{"compound": "barium manganese cobalt oxide (Ba₂MnCoO₆)", "space_group": "P4/mmm, no. 123", "method": "MACE-MPA-0 (machine-learned potential)", "volume per atom [Å³ per atom]": 13.1}
{"compound": "TaNbO5", "space_group": "Pmn21", "system": "+1.5% uniaxial strain along [001]", "method": "DFT-PBEsol", "volume per atom [Å³ per atom]": 13.9}
{"compound": "ZrCoN₂Cl", "space_group": "F222, no. 22", "system": "+1.2% biaxial strain in the (001) plane", "method": "MACE-MPA-0 (machine-learned potential)", "remark": "doubtful", "volume per atom [Å³ per atom]": 14.9}
{"compound": "cadmium zinc lead oxide (CdZnPbO₄)", "space_group": "Pmma, no. 51", "method": "MACE-MPA-0+D3(BJ) (machine-learned potential)", "volume per atom [Å³ per atom]": 13.8}
{"compound": "tetragonal ruthenium sesquisilicide", "experiment": "volume = 13.47 Å³/atom (diffraction)", "method": "DFT-PBEsol", "volume per atom [Å³ per atom]": 13.6}
{"compound": "intermetallic Nb₂WMo₂", "space_group": "R3̄m, no. 166", "system": "-3% biaxial strain in the (0001) plane", "method": "PET-OMAD-S (machine-learned potential)", "volume per atom [Å³ per atom]": 15.9}
{"compound": "SnGe2Si2", "space_group": "Cm", "system": "+0.5% biaxial strain in the (001) plane", "method": "GFN1-xTB (tight binding)", "volume per atom [Å³ per atom]": 24.8}
{"compound": "Ti2CrN3", "space_group": "P-3m1", "method": "DFT-PBEsol", "volume per atom [Å³ per atom]": 9.0}
{"compound": "Ga₂NP", "space_group": "P3m1, no. 156", "method": "DFT-PBE", "volume per atom [Å³ per atom]": 16.1}
{"compound": "NbVW2", "space_group": "P2/m", "system": "P2/m order with 75% unlike pairs", "method": "SevenNet-l3i5 (machine-learned potential)", "volume per atom [Å³ per atom]": 15.9}
{"compound": "MoSTe", "space_group": "R3m, no. 160", "system": "+1.2% biaxial strain in the (0001) plane", "method": "rev-vdW-DF2", "volume per atom [Å³ per atom]": 22.1}
{"compound": "hafnium germanate", "space_group": "P4̄2₁m, no. 113", "experiment": "HfGeO4 (I41/a): volume = 10.34 Å³/atom (diffraction)", "method": "DFT-PBEsol", "volume per atom [Å³ per atom]": 10.9}
{"compound": "Si₂CGe", "space_group": "R3m, no. 160", "system": "-1.6% biaxial strain in the (0001) plane", "method": "DFT-PBE", "volume per atom [Å³ per atom]": 15.1}
{"compound": "Al₂ZnGeO₆", "space_group": "P6̄m2, no. 187", "system": "at 4.5 GPa", "method": "DFT (LDA)", "volume per atom [Å³ per atom]": 9.7}
{"compound": "scandium tantalate", "space_group": "Cmmm, no. 65", "system": "-1% biaxial strain in the (100) plane", "method": "MACE-MPA-0 (machine-learned potential)", "volume per atom [Å³ per atom]": 12.0}
{"compound": "cesium iron selenide (CsFe₂Se₃)", "space_group": "Cmcm, no. 63", "method": "DFT-PBE", "remark": "not the ground state", "volume per atom [Å³ per atom]": 28.8}
{"compound": "magnesium copper phosphide (MgCuP)", "space_group": "P6̄2m, no. 189", "method": "PET-OMat-S (machine-learned potential)", "volume per atom [Å³ per atom]": 14.9}
{"compound": "intermetallic Ni₅Pd₃", "space_group": "I4/mmm, no. 139", "method": "DFT-PBE", "volume per atom [Å³ per atom]": 12.7}
{"compound": "SnSi₂O₆", "space_group": "C222, no. 21", "system": "+0.8% biaxial strain in the (001) plane", "method": "DFT-PBEsol", "volume per atom [Å³ per atom]": 16.3}
{"compound": "SiIn", "space_group": "P6₃mc, no. 186", "method": "rSCAN", "volume per atom [Å³ per atom]": 26.8}
{"compound": "TaMo3N4", "space_group": "P2/m", "method": "PET-OMAD-S (machine-learned potential)", "volume per atom [Å³ per atom]": 10.0}
{"compound": "La2GaAlO6", "space_group": "C2/m", "method": "MACE-MPA-0 (machine-learned potential)", "volume per atom [Å³ per atom]": 11.6}
{"compound": "ordered Ga₀.₆Al₀.₄P", "space_group": "R3m, no. 160", "method": "PET-MAD-S 1.6 (machine-learned potential)", "volume per atom [Å³ per atom]": 20.4}
{"compound": "ordered GaSe₀.₂₅S₀.₇₅", "space_group": "P3m1, no. 156", "system": "+3.6% biaxial strain in the (0001) plane", "method": "PET-OMAD-S+D3(BJ) (machine-learned potential)", "volume per atom [Å³ per atom]": 22.0}